First-principles data

Compound	Symmetry	System	Theory	Remark	Result	lab value
Ge$_5$SiN$_8$	I$\bar{4}$	+2.4% isotropic strain within the (001) plane	DFT (PBEsol)	-	out-of-plane strain ε$_⊥$ for the (001) orientation -2.623 %	-
FeSe	P4/nmm	-	rev-vdW-DF2	doubtful	mean atomic volume 18.2 Å^3/atom	volume 19.68 Å³/atom (293 K, diffraction)
rosiaite-type lead metaantimonate	-	+0.8% isotropic strain within the (10$\bar{1}$0) plane	r²SCAN+rVV10+SOC	-	reciprocal of the direction-averaged inverse hole effective mass 0.669 m_e; E$_{strain}$ 0.972 meV per atom; mean in-plane stress σ$_∥$ (positive = tensile) 1.336 GPa	-
ScAlO3	C2/m	+0.8% biaxial strain in the (001) plane	DFT (PBEsol)	-	lowest zone-centre optic mode frequency (negative when imaginary) 109.5 1/cm; ε$_∞$ (isotropic average) 3.811; static refractive index n(0) averaged over directions 1.952	-
LiLaMo2O8	I-4	at 4 GPa	r2SCAN meta-GGA	-	calculated minimum direct band gap 3.818 eV	-
IrCo$_3$	R$\bar{3}$m	-	PW91	-	magnetic moment 1.32 μB per atom	-
CdP$_2$ (cadmium diphosphide)	I4$_1$22	+1.5% [110]/[001] shear strain	r2SCAN meta-GGA	-	mean nearest-neighbor separation 2.341 angstrom; shortest bond length from Cd to its first coordination sphere 2.616 angstrom; largest Cd–ligand distance in the first coordination shell 2.651 angstrom	-
ScBi$_2$FeO$_6$	R3	+2% isotropic strain within the (0001) plane	SevenNet-0 (machine-learned potential)	-	mean atomic volume 13.8 Å^3/atom	-
Bi$_2$Sb$_2$Se$_3$Te$_3$	Cm	-	PBE+D3(BJ)	-	mean atomic volume 29.7 Å^3/atom	-
SrSc$_2$NbO$_6$	R32	-	revPBE	doubtful: it includes the strain energy of another functional's geometry	formation enthalpy -2.70 eV atom⁻¹	-
vacancy-ordered double perovskite rubidium hexachlorostannate	-	-	DFT (PBE)	doubtful: it includes the strain energy of another functional's geometry	formation enthalpy -1.52 eV atom⁻¹	formation enthalpy -1529 kJ/mol (powder, 298 K, solution calorimetry)
zinc-blende aluminum phosphide	-	biaxially strained by +2.4% in the (110) plane, cell otherwise fixed	DFT (PBE)	-	E$_{strain}$ 14.21 meV per atom; mean in-plane stress σ$_∥$ (positive = tensile) 4.380 GPa	-
MgGa$_2$S$_2$Se$_2$	C2	+0.75% isotropic strain within the (001) plane	DFT (PBE)	-	reciprocal of the direction-averaged inverse hole effective mass 0.548 m_e; E$_{strain}$ 0.659 meV per atom; mean in-plane stress σ$_∥$ (positive = tensile) 0.509 GPa	-
Cd$_4$HgSe$_5$	P3m1	P3m1-ordered, unlike-pair fraction 10%	MACE-MPA-0+D3(BJ) (machine-learned potential)	-	mean atomic volume 29.1 Å^3/atom	-
Sr$_3$HfTi$_2$O$_9$	P$\bar{3}$m1	-3% isotropic strain within the (0001) plane	DFT (PBEsol)	-	mean atomic volume 12.0 Å^3/atom	-
PbGeSi$_4$N$_8$	F$\bar{4}$3m	-	GFN1-xTB (tight binding)	-	mean atomic volume 10.1 Å^3/atom	-
CoAl$_2$	Cmcm	-	MACE-MPA-0 (machine-learned potential)	doubtful: it relaxed to a cell whose proportions differ from the given one's by over 8%; without LO-TO splitting	highest phonon wavenumber at q = 0 (without LO–TO splitting) 441 1/cm	-
FeAsS	P21/c	-2.25% biaxial strain in the (001) plane, other dimensions held	DFT (PBEsol)	-	mean nearest-neighbor separation 2.183 angstrom; shortest bond length from As to its first coordination sphere 2.293 angstrom; largest As–ligand distance in the first coordination shell 2.360 angstrom	-
Mo$_3$WSe$_8$	Imm2	+2.4% isotropic strain within the (010) plane	PBE+D3(BJ)	-	largest Se–ligand distance in the first coordination shell 2.551 angstrom; out-of-plane strain ε$_⊥$ for the (010) orientation -0.928 %	-
WO3	Cmcm	+2.4% biaxial strain in the (010) plane	DFT (PBE)	-	largest O–ligand distance in the first coordination shell 1.947 angstrom; out-of-plane strain ε$_⊥$ for the (010) orientation -2.150 %	-
C	Fd-3m	at 2 GPa	PBE0	-	calculated band gap 6.52 eV	C (diamond, Fd-3m) at ambient pressure: band gap 5.5 eV (300 K)
CoNiSi$_4$	P4/mmm	biaxially strained by -4.5% in the (001) plane, cell otherwise fixed	GFN1-xTB (tight binding)	-	E$_{strain}$ 57.58 meV per atom; mean in-plane stress σ$_∥$ (positive = tensile) -16.36 GPa	-
MgCuF$_3$	P2/m	-	HSE06+D3(BJ)	-	calculated minimum direct band gap 4.350 eV	-
Ga$_2$S$_3$ (gallium(III) sulfide)	P$\bar{3}$m1	-	PBE+D3(BJ)	-	mean atomic volume 18.9 Å^3/atom	Ga2S3 (Cc): volume 21.34 Å³/atom (294 K, diffraction)
monoclinic ZrO2	P21/c	-2.25% biaxial strain in the (010) plane	DFT-LDA	-	unit-cell parameter a 4.948 angstrom; b 5.243 angstrom; lattice parameter c 5.108 angstrom; theoretical density 6.263 g/cm^3; largest Zr–ligand distance in the first coordination shell 2.198 angstrom; out-of-plane strain ε$_⊥$ for the (010) orientation 1.626 %	ZrO2 (P21/c): a = 5.147, b = 5.205, c = 5.319 Å (powder XRD, on the paper's own axes); unstrained ZrO2 (monoclinic, P21/c): density 5.65 g/cm³
rock-salt gallium nitride	Fm$\bar{3}$m	uniaxially strained by -0.8% along [111]	GFN1-xTB (tight binding)	-	mean atomic volume 11.0 Å^3/atom	unstrained GaN (P63mc): volume 11.52 Å³/atom (diffraction)
rock-salt NaF	Fm-3m	+0.75% biaxial strain in the (111) plane	DFT-LDA	-	calculated band gap 6.63 eV	unstrained NaF (Fm-3m): band gap 11.5 eV
ScGa$_2$Al$_3$N$_6$	Cm	-	DFT (PBEsol)	-	mean atomic volume 11.3 Å^3/atom	-
NaLiAs$_2$F$_{12}$	R$\bar{3}$m	P = 1.5 GPa	DFT (PBE)	-	calculated minimum direct band gap 4.904 eV	-
Pb$_2$ZrTiO$_6$ (PZT 50/50)	Imm2	-	DFT (PBE)	-	unit-cell parameter a 5.801 angstrom; b 8.091 angstrom; lattice parameter c 5.911 angstrom; theoretical density 7.775 g/cm^3; mean nearest-neighbor separation 2.037 angstrom	-
gray selenium (Se)	-	-	HSE06@PBE	-	calculated minimum direct band gap 1.082 eV	smallest direct gap 1.95 eV (at an unstated temperature)
TiMoSi	F$\bar{4}$3m	-	MACE-MPA-0 (machine-learned potential)	-	elastic modulus C$_{11}$ 140.3 GPa; elastic modulus C$_{12}$ 126.9 GPa; elastic modulus C$_{44}$ -33.94 GPa	-